How well do first-principles methods describe C11H10O3N2S (Cm)?

### Volume
| source | value | notes |
|---|---|---|
| lab | 10.10 Å³/atom | 293 K, diffraction |
| r2SCAN+rVV10 | 9.5 Å³/atom | calculated |